First-principles data

compound & space group & functional & remark & result & experiment \\
\hline
cadmium orthoborate & P-1 & DFT-HSE06 & - & computed lowest direct bandgap 3.62 eV & - \\
AgCuCdSnTe4 & I-4 & DFT-HSE06 & - & computed lowest direct bandgap 0.61 eV; computed E_g^SOC 0.37 eV & - \\
Ca3SbN & Pm-3m & DFT-HSE06 & - & computed lowest direct bandgap 1.10 eV; computed E_g^SOC 0.97 eV; mass density 3.73 g/cc; energy above the lowest-energy combination of other phases -144 meV atom⁻¹ & - \\
ErZnAsO & P4/nmm & DFT-HSE06 & 4f levels left out & computed lowest direct bandgap 1.76 eV; computed E_g^SOC 1.64 eV & - \\
Ba3CdNb2O9 & P-3m1 & DFT-HSE06 & - & computed lowest direct bandgap 4.63 eV; computed E_g^SOC 4.46 eV & - \\
NdMoBO6 & P21/c & DFT-HSE06 & 4f levels left out & computed lowest direct bandgap 5.30 eV; computed E_g^SOC 5.03 eV & - \\
NaGe3P3 & Pmc21 & DFT-HSE06 & - & computed lowest direct bandgap 2.07 eV; computed E_g^SOC 1.79 eV & band gap = 2.06 eV (powder, diffuse reflectance) \\
Sr2Ga2O5 & Pbca & DFT-HSE06 & - & computed lowest direct bandgap 4.82 eV & - \\
Ca2AgSbO6 & P21/m & DFT-HSE06 & - & computed lowest direct bandgap 1.81 eV & - \\
ZnMnGeO4 & R-3 & DFT-HSE06 & - & computed lowest direct bandgap 3.23 eV; mass density 4.36 g/cc; energy above the lowest-energy combination of other phases -12 meV atom⁻¹ & - \\
freieslebenite AgPbSbS3 & - & DFT-HSE06 & - & computed lowest direct bandgap 1.93 eV; computed E_g^SOC 1.62 eV & band gap = 1.5 eV (freieslebenite) \\
Cd3SeS2 & Fdd2 & DFT-HSE06 & - & computed lowest direct bandgap 1.89 eV & - \\
Bi4Ru6O19 & P1 & DFT-r2SCAN & - & computed lowest direct bandgap 0.23 eV & - \\
erbium hafnate & Fd-3m & DFT-HSE06 & 4f levels left out & computed lowest direct bandgap 4.44 eV & - \\
AgMg2InS4 & Pmn21 & DFT-HSE06 & - & computed lowest direct bandgap 2.90 eV; computed E_g^SOC 2.89 eV & - \\
MgAs2O6 & P-31m & DFT-HSE06 & - & computed lowest direct bandgap 5.45 eV & - \\
In2AlP3 & I-4m2 & DFT-HSE06 & - & computed lowest direct bandgap 2.16 eV; computed E_g^SOC 2.12 eV & - \\
BeSiP2 & I-42d & DFT-HSE06 & - & computed lowest direct bandgap 1.87 eV & - \\
TlC4N4H2 & C2/c & DFT-HSE06 & - & computed lowest direct bandgap 4.03 eV & - \\
hercynite (iron(II) aluminate) & - & DFT-r2SCAN & - & computed lowest direct bandgap 0.78 eV & - \\
ordered CdTe0.75S0.25 & Pmm2 & HSE06+D3 & - & computed lowest direct bandgap 1.43 eV; computed E_g^SOC 1.22 eV; mass density 5.80 g/cc; energy above the lowest-energy combination of other phases 21 meV atom⁻¹ & - \\
chalcopyrite CuGaS2 & I-42d & DFT-HSE06 & - & computed lowest direct bandgap 2.15 eV; computed E_g^SOC 2.14 eV; mass density 4.32 g/cc; energy above the lowest-energy combination of other phases -103 meV atom⁻¹ & band gap = 2.33 eV, band gap = 2.4 eV (chalcopyrite, 300 K), density = 4.35 g/cm³ (chalcopyrite) \\
Ca3NF3 & Pm-3m & DFT-HSE06 & - & computed lowest direct bandgap 3.41 eV & - \\
cubic spinel zinc gallium oxide & - & r2SCANh & - & computed lowest direct bandgap 4.41 eV; mass density 6.24 g/cc; energy above the lowest-energy combination of other phases -55 meV atom⁻¹ & density = 6.1544 g/cm³ \\
lanthanum hafnium oxide pyrochlore & - & DFT-HSE06 & - & computed lowest direct bandgap 5.98 eV; computed E_g^SOC 5.90 eV & La2Hf2O7 (Fd-3m): band gap = 5.6 eV (film, photoconductivity) \\
double perovskite Ca2FeMoO6 & - & DFT-HSE06 & - & computed lowest direct bandgap 0.86 eV; mass density 4.76 g/cc; energy above the lowest-energy combination of other phases 21 meV atom⁻¹ & - \\
CaNb2O4 & Pbcm & DFT-HSE06 & - & computed lowest direct bandgap 2.38 eV; mass density 5.53 g/cc; energy above the lowest-energy combination of other phases -95 meV atom⁻¹ & - \\
NaGaTe2 & I4/mcm & DFT-HSE06 & - & computed lowest direct bandgap 1.09 eV; computed E_g^SOC 0.82 eV & - \\
dipotassium sodium aluminum hexafluoride & Fm-3m & DFT-HSE06 & - & computed lowest direct bandgap 9.51 eV & - \\
CsBSe3 & P21/c & DFT-HSE06 & - & computed lowest direct bandgap 2.76 eV; computed E_g^SOC 2.67 eV & - \\
lithium tellurite & C2/c & DFT-HSE06 & - & computed lowest direct bandgap 4.99 eV & - \\
CaHgO2 & R-3m & DFT-HSE06 & - & computed lowest direct bandgap 4.31 eV; computed E_g^SOC 3.79 eV; mass density 6.48 g/cc; energy above the lowest-energy combination of other phases -129 meV atom⁻¹ & - \\